Computed values

Compound & Symmetry & Case & Theory & Remark & Result & measured \\
\hline
monoclinic SnSi2Ge3 & P2_1 & - & MS-PBEl & - & calculated widest gap near the Fermi level 0.691 eV; calculated gap between filled and empty levels 0.691 eV & - \\
CaYO2Cl & C2/m & - & HSE06 & - & calculated widest gap near the Fermi level 5.549 eV; calculated gap between filled and empty levels 5.549 eV & - \\
monoclinic K2YSbTe4 & P2/m & Y_Sb (q = 0), 32-atom host supercell & r2SCAN & - & calculated widest gap near the Fermi level 1.846 eV; calculated gap between filled and empty levels 1.846 eV & - \\
hexagonal YH3O3 & P63/m & Ba substituting for Y, 1 in 4 & HSE06 & doubtful: the moment doesn't fit the electron count, so bands are partly filled on this k-mesh & calculated widest gap near the Fermi level 4.945 eV; calculated gap between filled and empty levels 0.000 eV; net spin moment of the cell 0.750 μB; largest spin moment on one atom 0.045 μB & - \\
ferroelectric LiNbO3 & R3c & Cu substituting for Li, 25% Cu & evGW0@PBEsol & - & calculated widest gap near the Fermi level 3.137 eV; calculated gap between filled and empty levels 3.137 eV & undoped LiNbO3 (R3c): optical gap 3.8 eV (single crystal, approximate, absorption edge at 330 nm) \\
monoclinic Ca3V2O8 & C2/m & Sn_Ca (site 2 of 2), substituted fraction x = 1/12 & DSH & - & calculated widest gap near the Fermi level 5.551 eV; calculated gap between filled and empty levels 5.551 eV & undoped Ca3V2O8 (R3c): optical gap 3.5 eV (fundamental absorption boundary, optical absorption) \\
monoclinic GaAlBAs3 & Cm & Sn_As (site 1 of 3), substituted fraction x = 1/18 & HSE12s & - & calculated widest gap near the Fermi level 0.662 eV; calculated gap between filled and empty levels 0.000 eV & - \\
CsAuZnTe2 & C2/m & Ga substituting for Zn, 1 in 6 & HSE06 & - & calculated widest gap near the Fermi level 1.253 eV; calculated gap between filled and empty levels 0.000 eV & - \\
2H-CuAlO2 & P6_3/mmc & Se_Al, substituted fraction x = 1/8 & r2SCAN & doubtful & calculated widest gap near the Fermi level 0.773 eV & - \\
ZnO2 & Pa-3 & - & GW (G0W0 from r²SCAN) & - & calculated widest gap near the Fermi level 5.148 eV; calculated gap between filled and empty levels 5.148 eV & ZnO2 (Pa-3): band gap 4.6 eV (nanostructure, optical absorption) \\
Na2LiTlCl6 & R3 & neutral Cl vacancy (site 1 of 2), 40-atom cell & DD-r²SCANH & doubtful & calculated widest gap near the Fermi level 2.744 eV & - \\
rhombohedral BaBiO3 & R3 & Pb_Bi (site 2 of 2), substituted fraction x = 1/8 & LDA & - & calculated widest gap near the Fermi level 1.458 eV; calculated gap between filled and empty levels 0.000 eV & - \\
YSc5InN7 & Cm & - & PBE0-1/3 & - & calculated widest gap near the Fermi level 2.857 eV; calculated gap between filled and empty levels 2.857 eV & - \\
monoclinic ordered MgGeP0.5As1.5 & C2 & - & HSE06 & - & calculated widest gap near the Fermi level 1.786 eV; calculated gap between filled and empty levels 1.786 eV & - \\
Ag3AsO4 & R3c & Au substituting for Ag, 1 in 12 & PBEsol & - & calculated widest gap near the Fermi level 0.205 eV; calculated gap between filled and empty levels 0.205 eV & Ag3AsO4 (P-43n): optical gap 1.55 eV (from a Tauc plot for direct transitions, at an unstated temperature, by diffuse reflectance, on a powder) \\
monoclinic SiWO5 & C2/c & - & HSE06 & - & calculated widest gap near the Fermi level 3.849 eV; calculated gap between filled and empty levels 3.849 eV & - \\
trigonal GeBi4STe6 & P-3m1 & Sn_Bi (next to 6 Te), substituted fraction x = 1/12 & HSE06 & - & calculated widest gap near the Fermi level 0.509 eV; calculated gap between filled and empty levels 0.000 eV & - \\
orthorhombic Rb2Co2NiS4 & Fmmm & Fe_Ni, substituted fraction x = 1/4 & HSE06 & - & calculated widest gap near the Fermi level 2.017 eV; calculated gap between filled and empty levels 2.017 eV; net spin moment of the cell 10 μB; largest spin moment on one atom 2.074 μB & - \\
monoclinic Tl4SiS4 & Cc & - & DD-r²SCANH & - & calculated widest gap near the Fermi level 3.099 eV; calculated gap between filled and empty levels 3.099 eV & Tl4SiS4 (phase not stated): band gap 2.2 eV \\
monoclinic ordered GeS0.25Se0.75 & Pm & Cl_S (site 1 of 2), substituted fraction x = 1/4 & LDA & - & calculated widest gap near the Fermi level 0.709 eV; calculated gap between filled and empty levels 0.000 eV & GeS0.25Se0.75 (alloy, Pnma): band gap 1.27 eV (nanostructure, diffuse reflectance) \\
In2GaP2As & I-4m2 & - & HSE06 & - & calculated widest gap near the Fermi level 1.189 eV; calculated gap between filled and empty levels 1.189 eV & - \\
trigonal Zr2TiSn2Se10 & P3m1 & V_Se (q = 0) (site 7 of 10), 45-atom host supercell & HSE06+D3(BJ) & - & calculated widest gap near the Fermi level 0.748 eV; calculated gap between filled and empty levels 0.748 eV & - \\
monoclinic ordered Mg0.5Cd0.25Zn0.25O & Pm & V_Cd (q = 0) (site 2 of 2), 32-atom host supercell & HISS & - & calculated widest gap near the Fermi level 1.449 eV; calculated gap between filled and empty levels 0.866 eV; net spin moment of the cell 2 μB; largest spin moment on one atom 0.733 μB & - \\
Th2S2SeH2 & - & Te_Se in a sheet, substituted fraction x = 1/4 & HSE12 & - & calculated widest gap near the Fermi level 4.006 eV; calculated gap between filled and empty levels 4.006 eV & - \\